Calculations on interstitial C in Mo3Pd25In4 in Fm-3m with r²SCAN yield an E_bind (single C interstitial) of 0.60 eV, a ΔV on adding one C atom of 4.5 Å^3 and a ΔM_tot of the cell on adding one C atom of -0.75 μB.

Calculations on the (100) facet of monoclinic LiGeSe2 in P21/c, No. 14 (against: water) with r²SCAN+rVV10 (remark: about 1.4 eV more on a face of like energy) yield an E_vac − E_VBM (semilocal DFT) of 5.30 eV and an EA (semi-local DFT) of 3.59 eV.

With r²SCAN, we obtain for the (100) facet of orthorhombic Co8V5Ti3Li3Si8 in Pmm2, No. 25 (no spin) a surface energy per unit area of 2.6 J/m^2.

With HSE, we obtain for tetragonal BeMgCu4Si2Te8 in P-4, No. 81 a theoretical band-gap energy (incl. SOC) of 1.15 eV.

With r²SCAN+U, we obtain for alpha-PbO2-type MnF2 a ρ_calc of 3.99 g/cc and a decomposition energy (negative if stable) of -210 meV atom⁻¹. Experimentally, MnF2 (Pbcn) has a density of 3.99 g/cm³ (orthorhombic high-pressure phase (II), X-ray density, X-ray diffraction).

Calculations on the neutral N vacancy (VN) in rhombohedral WZr15O9N16 in R3, No. 146 (N-rich) with GGA-PBEsol yield an E_form of 0.9 eV.

Calculations on an interstitial H atom (H_i) in monoclinic LiPrO2 (lithium praseodymium oxide) in P21/c, No. 14 with r²SCAN (remark: 4f moments left out) yield an E_bind (single H interstitial) of -1.93 eV, a ΔV on adding one H atom of 5.1 Å^3 and a ΔM_tot of the cell on adding one H atom of 1 μB.

Calculations on CaAl3BO7 in P-1 with HSE yield a formation energy from the elements of -3.0 eV atom⁻¹.

Calculations on the (0001) surface of Bi2Mn(TeO6)(SeO4)2 in P-31c with r²SCAN+rVV10 yield an E_vac − E_VBM (semilocal DFT) of 9.42 eV and an EA (semi-local DFT) of 7.42 eV.

Calculations on tetragonal Bi2ZnO6 (bismuth zinc oxide) in P42/mnm, No. 136 with r²SCAN yield a modulus of rigidity of 60 GPa and an E-modulus of 159 GPa.

Calculations on the (100) facet of cubic La5Y3O12 (lanthanum yttrium oxide) in I213, No. 199 with r²SCAN (remark: perhaps lowered by a distortion) yield a surface energy per unit area of 1.4 J/m^2.

With r²SCAN, we obtain for tetragonal Zn2Ba8Li6NF23 in I4/mmm, No. 139 a volume of 13 A^3/atom.

With an estimate of Ce³⁺'s light (r²SCAN+U ΔSCF and a learned potential's force constants, scaled to measurement), we obtain for tetragonal SrCa3Lu8O16 (strontium calcium lutetium oxide) in P-4m2, No. 115 an estimated Ce³⁺ 5d–4f photoluminescence (PL) energy of 3.07 eV.

With r²SCAN+rVV10, we obtain for tetragonal SrCaHf2O6 (strontium calcium hafnium oxide) in P42/nmc, No. 137 a theoretical band gap E_g of 4.8 eV.

With HSE, we obtain for orthorhombic ThNbN3 (thorium niobium nitride) in Pnma, No. 62 a formation energy from the elements of -1.4 eV atom⁻¹.

Calculations on the (100) surface of LiTiTa3N5 in C2/m with r²SCAN yield a work function Φ of 3.7 eV.